Compound & Symmetry & Functional & Remark & Calculated band gap E_g [eV] & experimental value \\
\hline
La8SiSe4S3 & R-3m & r2SCAN+rVV10 & - & 0.0 & - \\
trigonal NaCmF₄ & P3 & HSE06 & - & 7.4 & - \\
SrAg8Al4 & I4/mmm & r2SCAN & - & 0.0 & - \\
BaZnOTe & P63mc & HSE06 & - & 2.8 & - \\
BaLaCoO4 & Cm & HSE06 & - & 0.0 & - \\
MgHgBr2 & R-3m & HSE06 & - & 2.6 & - \\
tetragonal Ge₂Ho₂O₇ & P4₁2₁2 & HSE06 & 4f levels left out & 5.8 & - \\
monoclinic AgO & - & GW (G₀W₀@HSE06) & - & 1.0 & band gap = 1.0 eV (lower end of a quoted experimental range) \\
monoclinic AlBaLiP₂ & C2/m & r2SCAN & - & 1.1 & - \\
monoclinic Au₄Ca₅ & P2₁/c & r2SCAN & - & 0.0 & - \\
triclinic C₁₆H₁₂F₃NO₂ & P1̄ & HSE06 & - & 2.5 & - \\
rhombohedral FeLa₂LiO₆ & R3̄ & HSE06 & - & 2.7 & - \\
monoclinic LaLi₃Te₆Y₂ & C2/m & HSE06 & - & 1.6 & - \\
W5Al & Cmmm & r2SCAN & - & 0.0 & - \\
orthorhombic C₂CoGd & Amm2 & r2SCAN & - & 0.0 & - \\
triclinic Br₂PtTe & P1̄ & HSE06 & - & 1.2 & - \\
orthorhombic O₆Pb₃S & Cmcm & HSE06 & - & 3.8 & - \\
SnAs4Te7 & P-3m1 & HSE06 & - & 0.4 & - \\
tetragonal Cs₂KPo₄Ta & I4̄2m & HSE06 & - & 1.8 & - \\
hexagonal AmCNaO₅ & P6₃/mmc & r2SCAN & - & 0.1 & - \\
monoclinic O₈P₂RaTi & C2/m & HSE06 & - & 4.4 & - \\
orthorhombic Ag₄Al₄Sc₃ & Immm & r2SCAN & - & 0.0 & - \\
orthorhombic CrO₃Tm & Pnma & HSE06 & 4f levels left out & 4.5 & optical gap = 3.29 eV (from a Tauc plot for a direct gap, at an unstated temperature, by diffuse reflectance, on a powder) \\
monoclinic Ba₂F₆OV & Cc & HSE06 & - & 3.5 & - \\
triclinic F₅OV₂ & P1 & r2SCAN+U & - & 1.3 & - \\
trigonal Cl₆MgRbSc & P3̄1c & HSE06 & - & 5.8 & - \\
Na2MnCl5 & Cmcm & r2SCAN+U+rVV10 & - & 1.3 & - \\
orthorhombic B₂EuLa₂N₄ & Immm & r2SCAN & - & 0.0 & - \\
cubic Ag₃GaIn₈ & Pm3̄m & r2SCAN & - & 0.0 & - \\
Ba2GaN & Pnma & r2SCAN+rVV10 & - & 0.0 & - \\
trigonal I₂La₂Sn & P3̄m1 & HSE06 & - & 0.4 & - \\
monoclinic Ag₃Ni₂O₆Pt & C2/m & HSE06 & - & 0.0 & - \\